Simulation summary

rhombohedral Cl3Cr by rVV10 => ρ 2.963 g/cm³, mean NN distance 2.365 Å, lattice parameter a 5.983 Å, lattice parameter c 17.17 Å, average Cr-site bond length (6 nearest neighbors) 2.366 Å; vs measured: a = 6 Å (FeCl3 type); Cl3Cr (hexagonal): density = 2.87 g/cm³ (298 K)
Hf2S3Se [Imm2] by DFT (PBEsol) => ρ 6.452 g/cm³, mean NN distance 2.554 Å, lattice parameter a 7.260 Å, unit cell dimension b 7.339 Å, lattice parameter c 10.28 Å, average Hf-site bond length (6 nearest neighbors) 2.566 Å
stishovite (O2Si) by DFT (PBEsol) => ρ 4.253 g/cm³, mean NN distance 1.763 Å, lattice parameter a 4.188 Å, lattice parameter c 2.676 Å, average Si-site bond length (6 nearest neighbors) 1.780 Å; vs measured: density = 4.2874 g/cm³ (stishovite, 298 K, X-ray diffraction), a = 4.179, c = 2.665 Å (stishovite, 298 K, X-ray diffraction)
TiTaSi4 [Amm2] by DFT (PBEsol) => ρ 6.627 g/cm³, mean NN distance 2.502 Å, lattice parameter a 3.572 Å, unit cell dimension b 3.527 Å, lattice parameter c 13.57 Å, average Ta-site bond length (10 nearest neighbors) 2.696 Å
InSbNAs [P3m1] by DFT (PBE) => ρ 5.783 g/cm³, mean NN distance 2.371 Å, lattice parameter a 4.166 Å, lattice parameter c 6.219 Å, average Sb-site bond length (3 nearest neighbors) 2.420 Å
Cl6SiZn [P3] by r2SCAN meta-GGA => ρ 2.878 g/cm³, mean NN distance 2.203 Å, lattice parameter a 6.066 Å, lattice parameter c 16.63 Å
Cd2S2SnTe [Imm2] by DFT (PBEsol) => ρ 6.325 g/cm³, mean NN distance 2.765 Å, lattice parameter a 4.050 Å, unit cell dimension b 5.729 Å, lattice parameter c 12.11 Å, average Cd-site bond length (6 nearest neighbors) 2.843 Å
Co2Mn [P-3m1] by DFT-LDA => ρ 9.833 g/cm³, mean NN distance 2.380 Å, lattice parameter a 2.393 Å, lattice parameter c 5.882 Å, average Co-site bond length (12 nearest neighbors) 2.401 Å
AlLuO7Zr2 [Imma] by DFT (PBEsol) => ρ 6.316 g/cm³, mean NN distance 2.061 Å, lattice parameter a 7.044 Å, unit cell dimension b 7.273 Å, lattice parameter c 10.19 Å, average Al-site bond length (8 nearest neighbors) 2.269 Å
PtSeTe [P-3m1], P-3m1 order with 25% unlike pairs by r2SCAN+D3(BJ) => ρ 9.805 g/cm³, mean NN distance 2.607 Å, lattice parameter a 3.899 Å, lattice parameter c 20.67 Å
B2NP [R3m] by DFT (PBEsol) => ρ 3.177 g/cm³, mean NN distance 1.683 Å, lattice parameter a 2.892 Å, lattice parameter c 14.42 Å, d_avg (B site to first-shell neighbours) 1.698 Å
GePdRuSi [Pmn21] by DFT (PBEsol) => ρ 8.903 g/cm³, mean NN distance 2.434 Å, lattice parameter a 3.137 Å, unit cell dimension b 5.667 Å, lattice parameter c 6.467 Å, average Pd-site bond length (12 nearest neighbors) 2.761 Å
wurtzite GaP by DFT (PBE) => ρ 4.004 g/cm³, mean NN distance 2.382 Å, lattice parameter a 3.883 Å, lattice parameter c 6.398 Å, average P-site bond length (4 nearest neighbors) 2.385 Å; vs measured: GaP (P63mc): a = 3.842, c = 6.335 Å (nanostructure, synchrotron X-ray diffraction); GaP (zinc blende, F-43m): density = 4.138 g/cm³
Co7Fe2Pt [P3m1] by DFT (PBE) => ρ 10.19 g/cm³, mean NN distance 2.479 Å, lattice parameter a 2.563 Å, lattice parameter c 20.61 Å, average Pt-site bond length (12 nearest neighbors) 2.627 Å
CaMgO3Zn [P3m1] by DFT (PBEsol) => ρ 3.627 g/cm³, mean NN distance 2.006 Å, lattice parameter a 3.364 Å, lattice parameter c 8.305 Å, average Ca-site bond length (4 nearest neighbors) 2.177 Å
Ni5Te8 [P-3m1] by DFT (PBE) => ρ 7.707 g/cm³, mean NN distance 2.608 Å, lattice parameter a 7.830 Å, lattice parameter c 5.333 Å, d_avg (Ni site to first-shell neighbours) 2.624 Å
wurtzite GaN [P63mc] by DFT (PBEsol) => ρ 6.119 g/cm³, mean NN distance 1.945 Å, lattice parameter a 3.182 Å, lattice parameter c 5.184 Å, average Ga-site bond length (4 nearest neighbors) 1.947 Å; vs measured: density = 6.09 g/cm³ (wurtzite, 300 K), a = 3.189, c = 5.184 Å (α)
ZrCo7Si8 [Pmmm] by DFT (PBEsol) => ρ 6.572 g/cm³, mean NN distance 2.365 Å, lattice parameter a 3.736 Å, unit cell dimension b 6.243 Å, lattice parameter c 7.891 Å, average Co-site bond length (12 nearest neighbors) 2.536 Å
MoN8Nb7 [P2/m] by DFT (PBEsol) => ρ 8.551 g/cm³, mean NN distance 2.159 Å, lattice parameter a 5.361 Å, unit cell dimension b 3.071 Å, lattice parameter c 10.28 Å, β angle of the conventional unit cell 100.0 °
HCoO2 [Cmcm] by DFT-LDA => ρ 5.235 g/cm³, mean NN distance 1.538 Å, lattice parameter a 2.809 Å, unit cell dimension b 11.22 Å, lattice parameter c 3.703 Å, average Co-site bond length (6 nearest neighbors) 1.878 Å; vs measured: HCoO2 (R-3m): density = 4.72 g/cm³
AsClCu2 [P3m1] by DFT (PBE) => ρ 5.111 g/cm³, mean NN distance 2.308 Å, lattice parameter a 3.509 Å, d_avg (Cu site to first-shell neighbours) 2.384 Å
Bi2FeO6Ru [C2/m] by DFT (PBEsol) => ρ 9.194 g/cm³, mean NN distance 2.012 Å, lattice parameter a 5.698 Å, unit cell dimension b 5.325 Å, lattice parameter c 7.988 Å, β angle of the conventional unit cell 90.76 °
PdFe2 [P-3m1] by DFT (PBEsol) => ρ 9.489 g/cm³, mean NN distance 2.583 Å, lattice parameter a 2.629 Å, lattice parameter c 6.378 Å, average Fe-site bond length (12 nearest neighbors) 2.614 Å
LuNbO4 [P-4m2] by r2SCAN meta-GGA => ρ 8.190 g/cm³, mean NN distance 2.071 Å, lattice parameter a 3.551 Å, lattice parameter c 5.337 Å, average Lu-site bond length (4 nearest neighbors) 2.138 Å
Mg2CdPb [F-43m] by r2SCAN meta-GGA => ρ 6.256 g/cm³, mean NN distance 3.166 Å, lattice parameter a 7.312 Å, average Mg-site bond length (8 nearest neighbors) 3.166 Å
ScGaN2 [R-3m] by r2SCAN meta-GGA => ρ 5.669 g/cm³, mean NN distance 2.174 Å, lattice parameter a 3.105 Å, lattice parameter c 30.03 Å, average Ga-site bond length (6 nearest neighbors) 2.155 Å
Al3InSb4 [R3m] by DFT-LDA => ρ 4.776 g/cm³, mean NN distance 2.657 Å, lattice parameter a 4.379 Å, average Al-site bond length (4 nearest neighbors) 2.660 Å
O4SnZn3 [P3m1] by DFT (PBE) => ρ 5.651 g/cm³, mean NN distance 2.039 Å, lattice parameter a 3.336 Å, lattice parameter c 11.55 Å, average Sn-site bond length (4 nearest neighbors) 2.352 Å
Ru2TaTi [P4/mmm] by DFT (PBEsol) => ρ 12.10 g/cm³, mean NN distance 2.660 Å, lattice parameter a 3.064 Å, lattice parameter c 6.299 Å, average Ta-site bond length (14 nearest neighbors) 2.878 Å
S3Sb2 [R-3m] by PBE+D3(BJ) => ρ 4.767 g/cm³, mean NN distance 2.706 Å, lattice parameter a 3.883 Å, lattice parameter c 27.18 Å, d_avg (S site to first-shell neighbours) 2.769 Å; vs measured: S3Sb2 (stibnite, Pnma): density = 4.63 g/cm³ (specific gravity of mineral)
C5NbSi4 [P3m1] by DFT (PBEsol) => ρ 3.979 g/cm³, mean NN distance 1.911 Å, lattice parameter a 3.121 Å, lattice parameter c 13.12 Å, average Nb-site bond length (4 nearest neighbors) 2.064 Å
hexagonal Ni2Si by DFT (PBE) => ρ 7.303 g/cm³, mean NN distance 2.338 Å, lattice parameter a 3.913 Å, lattice parameter c 4.989 Å, average Ni-site bond length (8 nearest neighbors) 2.499 Å; vs measured: density = 7.88 g/cm³ (θ, hexagonal, X-ray), a = 3.805, c = 4.89 Å (Ni2In type, high-temperature θ form)